Simulation summary

formula  space group  case  theory  remark  result  experiment
CdHgZn6S8  P3m1  +2.25% shear strain between [11-20] and [1-100]  HSE06@PBE  -  calculated direct band gap 1.799 eV  -
monoclinic ZnSnO2  Pm, monoclinic  -  DFT (PBEsol)  -  enthalpy of formation -1.21 eV per atom  -
tetragonal ScCrGa2  P4/mmm, tetragonal  -  DFT-LDA  not the ground state  total magnetic moment per atom 0.61 μB/atom  -
monoclinic Ta7WC6Si2  Cm, monoclinic  -1.6% uniaxial strain along [001]  MACE-MPA-0 (machine-learned potential)  -  cell volume per atom 12.5 Å^3/atom  -
orthorhombic ordered Hf0.5Ti0.5Si2  Amm2, orthorhombic  +1.5% uniaxial strain along [100]  DFT (r2SCAN)  -  DOS near EF (about ±0.2 eV) 0.212 states/eV per atom  -
NiSe  P42/mmc  +3% uniaxial strain along [001]  DFT (r2SCAN)  -  lowest ω_opt(Γ) (< 0 if imaginary) 131.0 cm-1  -
Mn5C2  C2/c  -3% biaxial strain in the (001) plane  DFT (PBEsol)  -  lattice parameter a 11.10 Å; lattice parameter b 4.304 Å; c-axis length 5.033 Å; density 8.320 g/cc; average distance from each atom to its closest neighbor 1.949 Å; smallest first-neighbour distance of carbon 1.937 Å  Mn5C2 (C2/c): a = 11.672, b = 4.586, c = 5.097 Å (298 K, neutron powder diffraction, on the paper's own axes); unstrained Mn5C2 (C2/c): density 7.36 g/cm³ (X-ray)
cubic LaAlO3  -  +1.2% biaxial strain in the (111) plane  DFT (PBEsol)  -  average electron effective mass 0.53 m0  -